{"compound": "Na2PdS2", "space_group": "Cmc21", "method": "HSEsol", "computed smallest valence-to-conduction band gap at the same k-point [eV]": 2.607, "hole effective mass (harmonic mean over directions) [m_e]": 1.256}
{"compound": "KYSeS", "space_group": "C2/m, monoclinic", "method": "PET-OMat-S (machine-learned potential)", "ΔH_f [eV/atom]": -1.8}
{"compound": "ZrNbWPd", "space_group": "Immm, orthorhombic", "method": "r2SCAN meta-GGA", "average DOS within approximately ±0.2 eV of the Fermi level [states/eV per atom]": 0.753}
{"compound": "Sr3Al2SnGe", "space_group": "Imm2, orthorhombic", "method": "r2SCAN meta-GGA", "ΔH_f [eV/atom]": -0.6}
{"compound": "Mg2CdSc6Zn3", "space_group": "Cmmm, orthorhombic", "method": "r2SCAN+SOC", "remark": "doubtful: it includes the strain energy of another functional's geometry", "mixing energy relative to MgSc2Zn and CdSc2Zn in the P4/mmm structure [meV atom⁻¹]": -3.167}
{"compound": "Ga3AlP2As2", "space_group": "Fmm2, orthorhombic", "system": "[010], [001] shear strain component = +5.4%", "method": "GFN1-xTB (tight binding)", "strain energy E_s [meV atom⁻¹]": 8.664, "shear stress σ_s [GPa]": 2.317}
{"compound": "Zr2NbMoN4", "space_group": "Pmm2", "method": "r2SCAN+rVV10", "ΔH_f [eV/atom]": -1.4}
{"compound": "AgPt2Zn", "space_group": "I-4m2", "method": "MS2", "average volume per atom [Å^3/atom]": 15}
{"compound": "L12 titanium trialuminide", "space_group": "Pm-3m, cubic", "system": "under biaxial strain of +0.5% in the (001) plane", "method": "GGA-PBEsol", "lowest zone-center optical phonon frequency (negative if imaginary) [1/cm]": 257.6}
{"compound": "Ca2Hf3O8", "space_group": "C2/m, monoclinic", "system": "[100], [010] shear strain component = +2.25%", "method": "HSE06+BSE", "lowest direct exciton binding energy [eV]": 0.798, "optical gap (lowest bright exciton) [eV]": 5.234, "n_BSE(589 nm)": 2.011}
{"compound": "Mg2SnO4", "space_group": "P-3m1", "method": "GGA-PBEsol", "static k value": 14, "measured": "Mg2SnO4 (alloy, Fd-3m): static permittivity 7.6 (microwave cavity)"}
{"compound": "La2Y2PSbBi2", "space_group": "P2/m, monoclinic", "system": "(100) biaxial strain, ε_∥ = +2.4%, ε_⊥ = 0", "method": "MS-PBEl", "average DOS within approximately ±0.2 eV of the Fermi level [states/eV per atom]": 0.138}
{"compound": "Sr2IrPtN2", "space_group": "Pmmm, orthorhombic", "method": "optB88-vdW", "remark": "doubtful: it includes the strain energy of another functional's geometry", "ΔH_f [eV/atom]": -0.8}
{"compound": "CsCuCdS2", "space_group": "Cmme, orthorhombic", "method": "GGA-PBEsol", "Hill-averaged shear modulus G_H [GPa]": 9.50, "Young's modulus (Voigt–Reuss–Hill average) [GPa]": 25.00, "ν_VRH": 0.316, "longitudinal sound velocity v_l (polycrystalline) [km/s]": 2.721, "polycrystalline transverse sound velocity [km/s]": 1.412}
{"compound": "CGe2Si5", "space_group": "I-42m, tetragonal", "method": "GW (G₀W₀@HSE06)", "computed electronic band gap [eV]": 0.9}
{"compound": "CsMgZnBO3Br2", "space_group": "R3, rhombohedral", "method": "HSE06 hybrid DFT", "computed smallest valence-to-conduction band gap at the same k-point [eV]": 5.521}
{"compound": "Ga2AlTe3", "space_group": "C2/m", "method": "DFT-LDA", "electron effective mass [m_e]": 0.21}
{"compound": "B2NP", "space_group": "P3m1, trigonal", "system": "under biaxial strain of +3% in the (10-10) plane", "method": "GGA-PBEsol", "lowest zone-center optical phonon frequency (negative if imaginary) [1/cm]": 276.8}
{"compound": "Ca2Zn3S4Te", "space_group": "R3m, rhombohedral", "method": "r2SCAN meta-GGA", "density [g cm⁻³]": 3.493, "average nearest-neighbour interatomic distance [angstrom]": 2.467, "unit-cell parameter a [angstrom]": 4.062, "unit-cell parameter c [angstrom]": 53.11, "d_avg (Ca site to first-shell neighbours) [angstrom]": 2.764}
{"compound": "Sc3In2N5", "space_group": "R-3m, rhombohedral", "method": "PET-OMAD-S (machine-learned potential)", "ΔH_f [eV/atom]": -1.2}
{"compound": "tungsten diarsenide", "space_group": "C2/m, monoclinic", "system": "(010) biaxial strain, ε_∥ = +2.4%, ε_⊥ = 0", "method": "r2SCAN+SOC", "average DOS within approximately ±0.2 eV of the Fermi level [states/eV per atom]": 0.374}
{"compound": "Nb6AlBi", "space_group": "Pm-3", "system": "on the lattice of Nb6InBi", "method": "GGA-PBEsol", "average nearest-neighbour interatomic distance [angstrom]": 2.643, "mean distance between the aluminum site and the 12 closest atoms [angstrom]": 2.933}
{"compound": "Ga2AlP2As", "space_group": "P3m1, trigonal", "method": "DSH", "computed smallest valence-to-conduction band gap at the same k-point [eV]": 2.542}
{"compound": "rock-salt cesium iodide", "method": "GW (G₀W₀@r2SCAN)", "computed electronic band gap [eV]": 6.3, "measured": "CsI (Pm-3m): band gap 6.4 eV"}
{"compound": "ZrSc2Pt3Pd3In3", "space_group": "Imm2, orthorhombic", "method": "GGA-PBEsol", "remark": "without LO-TO splitting", "highest-frequency Γ mode without LO–TO splitting [1/cm]": 226}
{"compound": "ScHfN", "space_group": "P-6m2, hexagonal", "method": "HSE06 hybrid DFT", "remark": "without LO-TO splitting", "highest-frequency Γ mode without LO–TO splitting [1/cm]": 555}
{"compound": "PdCu4As", "space_group": "F-43m, cubic", "method": "GGA-PBEsol", "average volume per atom [Å^3/atom]": 13}
{"compound": "Y2Ag2Te", "space_group": "Amm2, orthorhombic", "method": "AM05", "average DOS within approximately ±0.4 eV of the Fermi level [states/eV per atom]": 0.864}
{"compound": "GeGaSbSe", "space_group": "P3m1, trigonal", "method": "SevenNet-0+D3(BJ) (machine-learned potential)", "remark": "without LO-TO splitting", "highest-frequency Γ mode without LO–TO splitting [1/cm]": 265}
{"compound": "Li4AgAu3S4", "space_group": "C2/m", "method": "rev-vdW-DF2", "remark": "doubtful: it includes the strain energy of another functional's geometry", "ΔH_f [eV/atom]": -0.8}
{"compound": "yttrium(III) selenide", "space_group": "R-3c, rhombohedral", "system": "lattice fixed to that of Sc2Se3", "method": "GGA-PBEsol", "lowest zone-center optical phonon frequency (negative if imaginary) [1/cm]": -48.67}
{"compound": "Mg2ZnCdHf2O8", "space_group": "Imm2, orthorhombic", "method": "PBE0", "average volume per atom [Å^3/atom]": 12}